Compound  Symmetry  Functional  Remark  Result  measured
cubic CdS(100) deposited on monoclinic V₂Se₉(110)  -  r2SCAN+rVV10  -  separation work 0.570 J/m²; minimum atom–atom distance between film and substrate 2.28 angstrom; dipole-induced potential shift at the interface 0.488 eV  -
film of hexagonal ZnO(101̄0) on fergusonite NdNbO₄(110)  -  r2SCAN+rVV10 with HSE06 band edges  4f levels left out  valence band offset (ZnO relative to NdNbO₄) 0.627 eV; conduction band offset (ZnO relative to NdNbO₄) -2.04 eV  -
cubic BN  -  r2SCAN meta-GGA  -  volume per atom 5.9 Å³ per atom  volume = 5.91 Å³/atom (diffraction)
W(110) coating on TaN-terminated Ta₂N(101̄1)  -  r2SCAN+rVV10  -  ideal work of separation (W_sep) 3.83 J/m²; interfacial work of adhesion (bounded above by 2γ of the metal) 3.83 J/m²; contact angle θ 91.1 deg; equilibrium interfacial distance d_0 1.59 angstrom  -
R-3m Bi3Se4(0001) on I4/mmm PbF4(001)  -  r2SCAN+rVV10 with HSE06 band edges  this method failed a lab check: a barrier's change between two metals on one substrate  φ_Bn 0.0449 eV; φ_Bp 3.71 eV  -
P-3m1 ZrTe2(0001) on P42/mnm SnO2(110)  -  r2SCAN+rVV10  -  minimum atom–atom distance between film and substrate 2.97 angstrom; dipole-induced potential shift at the interface -1.09 eV  -
HoCoNi₂Be₂  No. 65  r2SCAN meta-GGA  -  first-stage gravimetric Mg uptake capacity 5.4 %  -
In₃ClF₂  No. 146  HSE06 hybrid DFT  -  theoretical direct gap E_g^dir 2.35 eV; theoretical band gap including spin-orbit coupling 2.11 eV  -
film of tetragonal LaOCl(001) on hexagonal LaBr₃(101̄1)  -  r2SCAN+rVV10 with HSE06 band edges  -  valence band offset (LaOCl relative to LaBr₃) -0.671 eV; conduction band offset (LaOCl relative to LaBr₃) 0.528 eV  -
orthorhombic AlGaN₂(100) [wurtzite (11-20)] deposited on cubic GaP(110)  -  r2SCAN+rVV10  -  separation work 1.39 J/m²; minimum atom–atom distance between film and substrate 1.79 angstrom; dipole-induced potential shift at the interface -0.327 eV  -
pyrochlore Gd₂Ti₂O₇(110) deposited on cubic PbS(110)  -  r2SCAN+rVV10  -  separation work 0.536 J/m²; minimum atom–atom distance between film and substrate 2.38 angstrom; dipole-induced potential shift at the interface -1.45 eV  -
SiO₂  No. 169  r2SCAN meta-GGA  -  shear modulus μ 38 GPa; Young modulus 75 GPa  SiO2 (amorphous, fused quartz): shear modulus = 31.2 GPa (298 K); SiO2 (amorphous, vitreous): Young's modulus = 73 GPa (298 K)